DFT results

We ran r²SCAN on NbMnAs [#62] and found that its Neel temperature is 506 K and its Curie Weiss temperature is 252 K. We ran r²SCAN on Mn2Pd3O8 [C2/m] and found that its Neel temperature is 86 K, its mean field temperature is 135 K, its Curie Weiss temperature is -172 K, its magnon bandwidth is 14 meV, its fastest magnon speed is 7.1 km/s and its slowest magnon speed is 3.9 km/s. We ran r²SCAN on YSc₂Zr₂ [#127] and found that its Neel temperature is 84 K, its mean field temperature is 99 K, its Curie Weiss temperature is 67 K and its magnon bandwidth is 133 meV. When YbReO₃ [#62] is calculated with r²SCAN, the Neel temperature is 298 K, the mean field temperature is 403 K, the Curie Weiss temperature is -348 K, the magnon bandwidth is 93 meV, the fastest magnon speed is 34 km/s and the slowest magnon speed is 22 km/s. When SrMnZrN₃ [#11] is calculated with r²SCAN, the Neel temperature is 190 K and the magnon bandwidth is 164 meV. We ran r²SCAN on LaFeP [#129] (remark: The state that began with all its spins parallel has moments of quite other sizes, and lies 63 meV per spin above this order in r2SCAN+rVV10, which is far less than in the model. So its spins don't follow the model, and none of these values can be relied on) and found that its Neel temperature is 277 K and its slowest magnon speed is 71 km/s. We ran r²SCAN on Sr₂InTiS₅ [#36] and found that its Neel temperature is 9.8 K, its mean field temperature is 50 K, its Curie Weiss temperature is 39 K and its fastest magnon speed is 3.0 km/s. We ran r²SCAN on Sc₄CoIr₂Zn [#166] and found that its Neel temperature is 171 K, its mean field temperature is 190 K, its Curie Weiss temperature is -123 K and its magnon bandwidth is 95 meV. When SrMnGa₂Ge [#123] is calculated with r²SCAN, the Neel temperature is 624 K and the mean field temperature is 1000 K. We ran r²SCAN on LiBaMnO₃ [#63] and found that its Neel temperature is 45 K, its mean field temperature is 157 K and its Curie Weiss temperature is -159 K. We ran r²SCAN on YV₂Ga₄ [#139] and found that its Neel temperature is 825 K, its mean field temperature is 1150 K, its Curie Weiss temperature is -478 K, its magnon bandwidth is 575 meV, its fastest magnon speed is 130 km/s and its slowest magnon speed is 110 km/s. We ran r²SCAN on pyrophanite (MnTiO₃) [#148] and found that its Neel temperature is 73 K, its mean field temperature is 142 K, its Curie Weiss temperature is -190 K, its magnon bandwidth is 14 meV, its fastest magnon speed is 5.1 km/s and its slowest magnon speed is 2.3 km/s. Measurements on it find a Néel temperature of 66 K (ilmenite, single crystal, impure melt-grown crystal, from Brillouin fit to resonance data, antiferromagnetic resonance), a Curie-Weiss temperature of -219 K (I, magnetic susceptibility) and a highest magnon energy of 10.7 meV (at 2 K, by inelastic neutron scattering). We ran r2SCAN+U on Na₃BaEu₂BiSb₂ [#38] and found that its Neel temperature is 19 K, its mean field temperature is 26 K, its Curie Weiss temperature is -21 K and its magnon bandwidth is 2.2 meV. We ran r²SCAN on ScCr₂Ga₄ [#139] (remark: With all its spins parallel, the crystal lies 169 meV per spin above this order in r2SCAN, which is far less than in the model. So its spins don't follow the model, and none of these values can be relied on) and found that its Neel temperature is 989 K and its slowest magnon speed is 73 km/s. When Fe₂HfSn [#225] is calculated with r²SCAN, the Neel temperature is 363 K, the mean field temperature is 584 K, the Curie Weiss temperature is -124 K, the magnon bandwidth is 530 meV, the fastest magnon speed is 71 km/s and the slowest magnon speed is 50 km/s. We ran r²SCAN on Ti₂Co₂Ag [#127] and found that its Neel temperature is 180 K, its mean field temperature is 204 K, its Curie Weiss temperature is 84 K, its magnon bandwidth is 250 meV, its fastest magnon speed is 59 km/s and its slowest magnon speed is 47 km/s.